Formula  Space group  Case  Method  Remark  Result  lab value
Cu8Cr  I4/mmm, No. 139  -  PBEsol  -  transverse elastic wave velocity in the polycrystal 2.521 km/s; Debye temperature (elastic) 371.8 K  -
(10-10)-oriented BiMg5 surface  R32, No. 155  8.0 Å thick  r2SCAN  -  electronic DOS in a window of about ±0.2 eV centered on the Fermi energy 0.404 states/eV per atom  -
(11-20)-oriented IrScBaO6 surface  P312, No. 149  5.3 Å thick  r2SCAN+rVV10  -  magnetic moment 0.00 μ_B/atom  -
Rh2Ga2Ge  P-3m1  Pb substituting for Ga, 1 in 12  r2SCAN  -  electronic DOS in a window of about ±0.4 eV centered on the Fermi energy 0.442 states/eV per atom  -
(110)-oriented Ga2CuRu surface  P4/mmm, No. 123  6.6 Å thick  LDA (VWN)  doubtful: it includes the strain energy of another functional's geometry  surface energy 1.46 J/m^2  -
SbAsN2O2  P1  -  HSE06  -  computed band gap 3.10 eV  -
Ga2Au2HfLa  Amm2, No. 38  neutral Ga vacancy defect, relative to the pure elements, supercell of 24 atoms  PBEsol  -  E_form 2.30 eV  -
(11-20)-oriented AlAg3 surface  P-6m2, No. 187  8.7 Å thick  HISS  -  electronic DOS in a window of about ±0.2 eV centered on the Fermi energy 0.276 states/eV per atom  -
Ni3Ir  P4/mmm, No. 123  -  HSE06  doubtful: the cells may be in different spin or electronic states, so their differences needn't come from the stated change  electronic DOS in a window of about ±0.2 eV centered on the Fermi energy 0.564 states/eV per atom; spin polarization P close to the Fermi level -38.56 %; max. atomic spin moment ms 1.025 μ_B  -
SrPdCuGe2  I-4m2  (100) surface, 8.6 Å film  HSE06  -  electronic DOS in a window of about ±0.2 eV centered on the Fermi energy 0.492 states/eV per atom  -
ZnPt20Ag15  Cm  -  r2SCAN  -  electronic DOS in a window of about ±0.4 eV centered on the Fermi energy 0.740 states/eV per atom  -
(10-11)-oriented Pd2V2C surface  R-3m, No. 166  4.9 Å thick  HSE06  -  electron work function 4.24 eV  -
TiAu2Al  Fm-3m  Ag substituting for Au, 1 in 16  PET-OMat-S (machine-learned potential)  -  substitution energy E_sub 0.56 eV  -
Al8Mo2Ti  Cm, No. 8  Mg-on-Ti substitution, 1/5 substitution  r2SCAN  -  electronic DOS in a window of about ±0.4 eV centered on the Fermi energy 0.378 states/eV per atom  -
rock-salt MgSe  -  Sn-on-Mg substitution, 1/27 substitution  LC-ωPBE  -  computed maximum gap around the Fermi energy 6.660 eV; computed HOMO-LUMO energy gap ΔEHL 6.660 eV  undoped MgSe (zincblende, F-43m): band gap 4.0 eV
Ag  Fm-3m  Pt substituting for Ag, 1 in 27  WC  doubtful  electronic DOS in a window of about ±0.4 eV centered on the Fermi energy 0.330 states/eV per atom  -
WHfO4  Cmmm, No. 65  -  r2SCAN  -  cell parameter a 6.764 angstrom; b 6.935 angstrom; lattice parameter c 3.049 angstrom; D_calc 9.900 g/cc; mean distance to the closest neighbouring atom 2.031 angstrom; minimum interatomic distance 2.004 angstrom  -
NpCl3  P63/m  (0001) surface, 8.4 Å film  HSE06  -  magnetic moment 1.00 μ_B/atom  -
KCdSbCl6  P312  neutral Sb interstitial, 27-atom cell  SOGGA11  doubtful  computed maximum gap around the Fermi energy 2.107 eV  -
TiRu2Al  P4/mmm  (110) surface, 8.5 Å film  r2SCAN+rVV10  -  electronic DOS in a window of about ±0.2 eV centered on the Fermi energy 0.594 states/eV per atom  -
(10-10)-oriented Pt2RhMg3 surface  P-3m1, No. 164  7.6 Å thick  r2SCAN+SOC  -  electron work function 3.97 eV  -
ZB GaAs  -  Na-on-Ga substitution, 1/16 substitution  HSE06  doubtful  total magnetic moment per cell 0.250 μ_B; max. atomic spin moment ms 0.020 μ_B  -
InNiRh2C  P4/mmm, No. 123  neutral In vacancy defect, relative to the pure elements, supercell of 30 atoms  WC  doubtful: it includes the strain energy of another functional's geometry  E_form 2.06 eV  -
RhCu8  I4/mmm  (110) surface, 21.5 Å film  r2SCAN  -  mean distance to the closest neighbouring atom 2.505 angstrom; height difference between the highest and lowest nuclei in the film 19.72 angstrom; minimum interatomic distance 2.477 angstrom  -
(100)-oriented CoWZrSi2 surface  I-4m2, No. 119  7.5 Å thick  rVV10  -  computed band gap 0.00 eV  -
Ni3PdCo3  I4mm, No. 107  -  r2SCAN  -  electronic DOS in a window of about ±0.4 eV centered on the Fermi energy 0.956 states/eV per atom; spin polarization P close to the Fermi level -69.72 %; max. atomic spin moment ms 2.071 μ_B  -
MgO2  Pa-3  (110) surface, 6.8 Å film  HISS  -  computed lowest direct band-gap energy E_dir 5.186 eV  MgO2 (Pa-3): optical gap 4.41 eV (nanostructure, UV-Vis absorption)
α-YSF  P4/nmm  -  HSE06  -  computed band gap 2.24 eV  -
Cr  Im-3m  (311) surface, 3.8 Å film  r2SCAN  doubtful  electronic DOS in a window of about ±0.2 eV centered on the Fermi energy 0.690 states/eV per atom; spin polarization P close to the Fermi level -9.08 %; max. atomic spin moment ms 3.621 μ_B  -
Cu2BaSe2  P-3m1, No. 164  -  r2SCAN  -  computed band gap 0.93 eV  Cu2BaSe2 (Pnma): band gap 1.63 eV (diffuse reflectance)
RuV3Te6  R-3, No. 148  -  PET-OMat-S (machine-learned potential)  not the ground state  heat of formation -0.24 eV/atom  -
Ga3RuMg2  R-3m, No. 166  neutral antisite Ga on the Ru sublattice, relative to the pure elements, supercell of 24 atoms  optB88-vdW  -  E_form 1.97 eV  -